DFT results

At the PBEsol level, CoAl3 (space group P63/mmc) shows a computed band-gap energy of 0.00 eV. According to PBEsol+D3, ordered In₀.₂₅Al₀.₇₅Se (space group P6₃mc) has a computed band-gap energy of 1.05 eV. According to HSE06, Fe₂WCSn (space group P4/mmm) (-2% equibiaxial strain in (001)) has a computed band-gap energy of 0.00 eV. According to LC-ωPBE, Ca₂CdPBi (space group Cmc2₁) has a computed band-gap energy of 5.13 eV. At the PBEsol+DMFT level, Mn₃GaVSe₈ (space group R3m) (-1% equibiaxial strain in (0001)) shows a computed band-gap energy of 0.00 eV. At the PBEsol+D3 level, orthorhombic AgCNS shows a computed band-gap energy of 2.51 eV. In experiments on AgCNS (C2/c), the band gap is 3.4 eV (powder, nanostructure, diffuse reflectance). According to TASK, BePb₃Te₃S (space group R3m) has a computed band-gap energy of 1.43 eV. According to HSE06, Pb3SeTe2 (space group C2/c) has a computed band-gap energy of 1.02 eV. According to LDA, In2GaBP4 (space group I-42m) has a computed band-gap energy of 0.76 eV. At the HISS level, C4Cl3CoO4Pb (space group R3) shows a computed band-gap energy of 4.07 eV. At the HSE06 level, Ba2MnSeO6 (space group P4/mmm) (on the lattice of Ba2MnTeO6) shows a computed band-gap energy of 0.00 eV. According to PBEsol, Mn5Ge (space group P-62m) has a computed band-gap energy of 0.00 eV. At the PBEsol+DMFT level, Zr2CrWTa4C8 (space group P-1) (+3% biaxial strain in the (001) plane, other dimensions held) shows a computed band-gap energy of 0.00 eV. At the r²SCAN level, Pt4Cu3Ag2 (space group Imm2) shows a computed band-gap energy of 0.00 eV. According to HSE06, Na2ZnSiSe4 (space group I-4) (at 2 GPa) has a computed band-gap energy of 3.35 eV. According to PBEsol, Pb₆SiO₈ (space group F4̄3m) has a computed band-gap energy of 2.13 eV. According to HSE06, Pu₂O₂Se (space group P3̄m1) (remark: doubtful) has a computed band-gap energy of 0.00 eV. At the HSE06 level, NaAlSiO4 (space group I-4) (I-4 order with 33% unlike pairs) shows a computed band-gap energy of 5.30 eV. According to HSE06+D3, CS₂ (space group P4₂/mnm) has a computed band-gap energy of 4.07 eV. According to r²SCAN, Pt₃Ni₄Cu (space group I4/mmm) has a computed band-gap energy of 0.00 eV. At the r²SCAN50 level, K₂AgCuTe₂ (space group P6̄m2) shows a computed band-gap energy of 3.75 eV. According to r²SCAN, RhPd (space group I41/amd) (+2% uniaxial strain along [001]) has a computed band-gap energy of 0.00 eV. According to r²SCAN, Ti₂TaNbC₃ (space group Cm) has a computed band-gap energy of 0.00 eV. At the GAM level, TiNi₅ (space group C2/m) shows a computed band-gap energy of 0.00 eV. According to LAK, H₄Hg₂N₂BrCl (space group Pmm2) has a computed band-gap energy of 2.69 eV. At the r²SCAN level, cubic CsPbBr₃ shows a computed band-gap energy of 2.04 eV. At the HSE06+D3 level, In₂O₂ClBr (space group Pmm2) shows a computed band-gap energy of 3.46 eV. At the SCAN level, KGaS₂ (space group I4̄2d) shows a computed band-gap energy of 3.09 eV. According to r²SCAN-L, TiCuB (space group R3̄m) has a computed band-gap energy of 0.00 eV. At the HSE06 level, ZnH2 (space group Pbcn) shows a computed band-gap energy of 2.15 eV. At the PBEsol level, TiBr₂I₂ (space group Cmmm) (shear strain of +3.6% between the [001] and [100] directions) shows a computed band-gap energy of 0.26 eV. According to r²SCAN, Sr₂RuSe₄ (space group I4/mmm) has a computed band-gap energy of 0.00 eV.